{"compound": "HfZrSiP", "space_group": "P-6m2, no. 187", "method": "PET-MAD-S 1.6 (machine-learned potential)", "G_VRH [GPa]": 71.19, "Young's modulus (Voigt–Reuss–Hill average) [GPa]": 180.3, "elastic stiffness coefficient c11 [GPa]": 185.3, "elastic stiffness coefficient c12 [GPa]": 77.05, "elastic stiffness coefficient c13 [GPa]": 109.2, "elastic stiffness coefficient c33 [GPa]": 210.1}
{"compound": "barium strontium ruthenium oxide (Ba2SrRu3O9)", "space_group": "R-3m, no. 166", "system": "3 GPa", "method": "r2SCAN", "ΔV/V [%]": -2.271}
{"compound": "intermetallic YZnIn", "space_group": "P-62m, no. 189", "method": "PBEsol", "mean density of states in a window of roughly ±0.2 eV centred on E_F [states/eV per atom]": 0.167, "energy per atom referenced to the C2/m structure [meV atom⁻¹]": 33.71}
{"compound": "Ti6RuBi", "space_group": "Pm-3", "system": "at 6 GPa", "method": "PBEsol+SOC", "volume [Å³/atom]": 15.9}
{"compound": "intermetallic HfAg3", "space_group": "Pm-3m, no. 221", "method": "PBEsol", "formation energy per atom [eV/atom]": 0.19}
{"compound": "PbVO3", "space_group": "P21/m", "method": "PBEsol", "bulk modulus K [GPa]": 49}
{"compound": "intermetallic Ti4FeAu3", "space_group": "P4/mmm, no. 123", "system": "under biaxial strain of +1.5% in the (110) plane", "method": "SevenNet-0 (machine-learned potential)", "volume [Å³/atom]": 16.2}
{"compound": "intermetallic Nb2Ir3Zn", "space_group": "P4/mmm, no. 123", "system": "at the lattice parameters of Mn2Ir3Zn", "method": "WC", "mean density of states in a window of roughly ±0.2 eV centred on E_F [states/eV per atom]": 0.705}
{"compound": "Ge2N2O", "space_group": "Cmc21, no. 36", "system": "+0.75% strain applied along the [100] axis", "method": "HSE06", "volume [Å³/atom]": 13.9, "measured": "unstrained Ge2N2O (Cmc21): volume 13.68 Å³/atom (diffraction)"}
{"compound": "MnAl2Ge", "space_group": "Cmcm", "system": "-1.5% biaxial strain in the (010) plane", "method": "SCAN+rVV10", "magnetic moment [μ_B/atom]": 0.22}
{"compound": "Sr2InBi5", "space_group": "I4/mmm", "system": "started as Fmmm", "method": "HSE03", "volume [Å³/atom]": 31.6}
{"compound": "Li2CdSiS2Te2", "space_group": "C2, no. 5", "method": "HSE06", "calculated electronic band gap [eV]": 2.66}
{"compound": "inverse spinel magnesium orthotitanate", "space_group": "Imma, no. 74", "system": "under biaxial strain of -3% in the (010) plane", "method": "PBEsol", "remark": "doubtful", "conduction-band effective mass [m₀]": 1.62}
{"compound": "titanium silicide (Ti3Si)", "space_group": "Fm-3m, no. 225", "method": "r2SCAN", "elastic stiffness coefficient c12 [GPa]": 114.3, "elastic stiffness coefficient c44 [GPa]": 81.99, "largest on-site spin moment [Bohr magnetons]": 1.302, "Hill-averaged Poisson ratio": 0.319, "isotropic aggregate V_P [km/s]": 6.726, "v_t (polycrystal) [km/s]": 3.465}
{"compound": "MgLu2SiO6", "space_group": "R-3, no. 148", "method": "r2SCAN", "formation energy per atom [eV/atom]": -3.42}
{"compound": "intermetallic Au2AgCu2In", "space_group": "P-6m2, no. 187", "method": "r2SCAN-L", "mean density of states in a window of roughly ±0.2 eV centred on E_F [states/eV per atom]": 0.295}